Calculations on Zn₄SeS₃ (P3m1) with HSE06 yield a computed direct gap Eg^dir of 2.84 eV and a computed band gap with SOC of 2.71 eV.
Calculations on V₂HfN₃ (P2/c) with r2SCAN yield a magnetic moment of 0.0 μB per atom.
Calculations on the (111) surface plane of L12 Al₃Gd with r2SCAN yield a work function of 3.9 eV.
With r²SCAN+rVV10, we obtain for Na2Al2Si2Te2Se5S (P-1) a density ρ of 3.56 g/cm³, a ΔE vs. competing phases of 39 meV/atom and an E_coh of 3.75 eV per atom.
Calculations on BaCrO4 (Pnma) with r²SCAN+U yield a V/N of 15 Å^3/atom. Experimentally, it has a volume of 15.38 Å³/atom (diffraction).
Calculations on Sn₂Ga₂Ti₇B₈ (Pmn2₁) with r2SCAN yield a ΔHf of -0.8 eV per atom.
Calculations on Cs2Ba25Ti2O28 (P4mm) with r²SCAN+rVV10 yield a formation energy at a particle size of 5 nm of -2.710 eV per atom.
Calculations on K3Li4Ba4Zn4GaF24 (R3m) with r2SCAN yield a computed E_gap of 5.7 eV.
Calculations on Y4Si2O7N2 (P21/c) with HSE06 yield a computed E_gap of 5.0 eV.
Calculations on Ru₄YCsGe₂As₂ (P4/mmm) with r2SCAN yield a density ρ of 7.19 g/cm³, a ΔE vs. competing phases of -4 meV/atom, an E_coh of 4.97 eV per atom and an electronic DOS g(EF) of 0.25 per eV per atom.
With r2SCAN, we obtain for the (112) surface plane of FeHfAs (Pnma) a surface energy per unit area of 1.4 J m-2.
With r2SCAN, we obtain for NiAs-type niobium monosulfide a magnetic moment of 0.0 μB per atom.
Calculations on W₃Sc₂C₅ (R3̄m) with r2SCAN yield a V/N of 11 Å^3/atom.
Calculations on ZnAl2P2S (Cmc21) with HSEsol yield a computed direct gap Eg^dir of 2.41 eV, a density ρ of 2.96 g/cm³ and a ΔE vs. competing phases of 36 meV/atom.
With RPBE, we obtain for the (101) surface plane of chalcopyrite SnMnAs₂ an energy of oxygen adsorption with the revised Perdew–Burke–Ernzerhof (RPBE) functional of 0.16 eV, a *CO adsorption energy ΔE from RPBE of -0.32 eV and a RPBE adsorption energy of O relative to that of CO of 0.48 eV.
Calculations on CALYO (CaYAlO₄) (Cmcm) with r2SCAN yield a V/N of 11 Å^3/atom.